- GeNb$_2$O$_8$Sr (C2/m, monoclinic), -3% equibiaxial strain in (001): rev-vdW-DF2 V/N 15 Å^3/atom
- C$_4$Ta$_3$Zr (Cmmm, orthorhombic): HSE03 V/N 11 Å^3/atom
- La$_2$P$_2$PdPt (P$\bar{6}$m2, hexagonal), +1% equibiaxial strain in (0001): DFT-LDA V/N 20 Å^3/atom
- Au$_4$Bi$_3$In$_2$Sb$_2$Sn (I$\bar{4}$2m, tetragonal): DFT (PBEsol) V/N 26 Å^3/atom
- PtTi$_3$ (Pm$\bar{3}$n, cubic), +2% equibiaxial strain in (111): MS-B86bl V/N 16 Å^3/atom [lab value: unstrained PtTi3 (Pm-3n): volume = 15.91 Å³/atom (diffraction)]
- ordered Hg$_{0.75}$Zn$_{0.25}$S$_{0.25}$Te$_{0.75}$ (R3m, rhombohedral): HSE06 hybrid DFT V/N 31 Å^3/atom
- TaO2 (P-3m1): r²SCAN+D3(BJ) V/N 12 Å^3/atom [lab value: TaO2 (I41/a): volume = 11.31 Å³/atom (diffraction)]
- Al$_2$NP (R3m, rhombohedral): BEEF-vdW V/N 15 Å^3/atom